W₂Al (P-3m1) | HSE | density of states N(E) averaged over approximately EF ± 0.2 eV 0.409 states/eV per atom | avg. Fermi velocity vF 7.060 10⁵ m/s | VRH shear modulus G 112.8 GPa | VRH Young's modulus 294.2 GPa | elastic stiffness c11 440.5 GPa | elastic stiffness c12 199.1 GPa
AlCoF6 (R-3) | GGA-PBEsol | formation energy from the elements -2.60 eV/atom
Cs₂CdCl₂Br₂ (I4/mmm) | GGA-PBEsol | formation energy from the elements -1.65 eV/atom
GaAl₄SbAs₄ (Imm2), pressurized to 6 GPa | r²SCAN (remark: doubtful) | one-third of the trace of the high-frequency dielectric tensor 8.950 | long-wavelength refractive index n∞ averaged over polarisation directions 2.992
rock-salt strontia (Fm-3m) | DFT-LDA | formation energy from the elements -3.12 eV/atom; vs observed: formation enthalpy = -589.9 kJ/mol (298 K)
Mg₂ZnS₂Se (Cmc2₁) | GGA-PBEsol | formation energy from the elements -1.16 eV/atom
Lu₂AsBi (R-3m), biaxially strained by +2.4% in the (0001) plane, cell otherwise fixed | r²SCAN | average nearest-neighbor distance ⟨dNN⟩ 2.971 Å | minimum first-shell coordination distance d_min of As 2.926 Å | longest As bond length in the first coordination shell 2.926 Å
Sc₂Te₃ (scandium(III) telluride) (P2₁/m) | vdW-DF | volume per atom 32.4 Å3/atom; vs observed: Sc2Te3 (Fddd): volume = 29.41 Å³/atom (298 K, diffraction)
CsBiS₂ (R3m) | r²SCAN | elastic stiffness c13 24.60 GPa | elastic stiffness c33 77.04 GPa | elastic stiffness c44 20.40 GPa | νH 0.275 | vL (polycrystal) 3.522 km/s | shear sound speed (polycrystalline) 1.961 km/s
CrB₄ (chromium tetraboride) (Immm), +0.8% (001) biaxial strain | GGA-PBEsol | lowest q = 0 optical phonon frequency ν_opt (minus sign if imaginary) 381.9 1/cm
As₂S₂Se (R-3m), at the lattice parameters of Sb₂S₂Se | HSE06+D3 | lowest q = 0 optical phonon frequency ν_opt (minus sign if imaginary) -168.5 1/cm
RuPt (I41/amd) | HSE | calculated E_gap 0.00 eV